Simulation summary

r2SCAN predicts that CaCu5-type LaCu5 (P6/mmm) has a mean atomic volume of 16 Å^3/atom.

r2SCAN gives the (100) facet of Nb₄Ag₂O₁₁ (Cc) (remark: from the mean of two faces 0.9 eV apart) a χ (semilocal DFT) of 5.08 eV and an E_vac − E_VBM (semilocal DFT) of 7.72 eV.

an estimate of Ce³⁺'s light (r²SCAN+U ΔSCF and a learned potential's force constants) predicts that KLuZnSe3 (Cmcm) has an estimated Stokes shift of the Ce³⁺ emission of 0.11 eV and an est. emission FWHM per band (Ce³⁺ doublet, 300 K) of 126 meV.

r²SCAN+rVV10 predicts that ordered Mg₀.₈Hg₀.₂S (I-4) has a mean atomic volume of 23 Å^3/atom.

r²SCAN+rVV10 predicts that WIn₁₅Se₁₆S₈ (P1) has a highest magnetic moment on any atom of 0.54 Bohr magnetons and a saturation magnetic polarisation J_s of 0.01 T.

r²SCAN+U gives V₂TiO₄ (P-1) (element: O) a formation energy of a surface O vacancy of 5.73 eV.

RPA, on RPBE's structures predicts that the (010) facet of Zr₄C₃O (Cmmm) (sites: 1) has a hydrogen adsorption energy in the random phase approximation of 0.06 eV.

r2SCAN gives the (201) surface of BaTi(AsO4)2 (C2/m) a surface energy γ of 0.7 J m-2.